DFT results

Hf4Sn2SiGeO16 (P-4m2) | r2SCAN | theoretical band gap 3.85 eV
GaAl2N3 (C222), at 5 GPa | LDA | direction-averaged hole mass m_h (harmonic mean) 0.625 m₀
CdZn3S2Te2 (Cmm2) | PBEsol | volume 24.7 Å3/atom
Ge3P4 (P31c) | PBEsol | ρ_calc 3.813 g/cm^3 | average nearest-neighbor distance 2.338 angstrom | length of lattice vector a 9.839 angstrom | c 7.102 angstrom | average nearest-neighbor distance at the 3-coordinate P site 2.363 angstrom
zinc-blende AlAs (F-43m), under 3 GPa pressure | PBEsol | volume 22.1 Å3/atom [measured: AlAs (F-43m) at ambient pressure: volume 22.67 Å³/atom (diffraction)]
ordered Sb2Se0.5Te2.5 (P1), (100) biaxial strain, ε_∥ = +3%, ε_⊥ = 0 | r²SCAN+D3(BJ) | average nearest-neighbor distance 2.942 angstrom | minimum distance from Sb to its nearest neighbors 2.733 angstrom | maximum first-shell bond length around antimony 3.322 angstrom
Ta2Mo2O11 (R-3m) | PBE+D3(BJ) | ρ_calc 5.145 g/cm^3 | average nearest-neighbor distance 1.812 angstrom | length of lattice vector a 5.672 angstrom | c 25.36 angstrom | average nearest-neighbor distance at the 6-coordinate Ta site 1.983 angstrom [measured: a = 5.627, c = 25.142 Å (single crystal, X-ray diffraction)]
WGeSi (Cm), ε = +1.6% along [001], all other strain components zero | PBEsol | average nearest-neighbor distance 2.632 angstrom | minimum distance from W to its nearest neighbors 2.606 angstrom | maximum first-shell bond length around tungsten 2.750 angstrom
CsCoHfO4 (Imm2) | PBE+U | maximum spin magnetic moment on a single atom 2.980 μB
SiC (Imm2) | PET-OMat-S (machine-learned potential) | compression modulus 190 GPa [measured: SiC (3C, F-43m): bulk modulus 227 GPa (Raman)]
GeSi5 (P3m1), +2.25% (0001) biaxial strain | LDA | theoretical smallest direct gap 0.880 eV
MoNiP2 (P-3m1) | PBE | DOS near E_F (about ±0.2 eV) 0.271 states/eV per atom